Calculated properties

We ran GGA-PBE on monoclinic PbCd6HgSe8 in Pm, monoclinic and found that its calculated minimum direct band gap is 0.854 eV.
We ran HSE on tetragonal ordered ZnS0.4Se0.6 in I-4m2, tetragonal and found that its calculated minimum direct band gap is 2.580 eV. Measurements on ZnS0.4Se0.6 (alloy, F-43m) find a band gap of 2.83 eV (film, optical transmittance).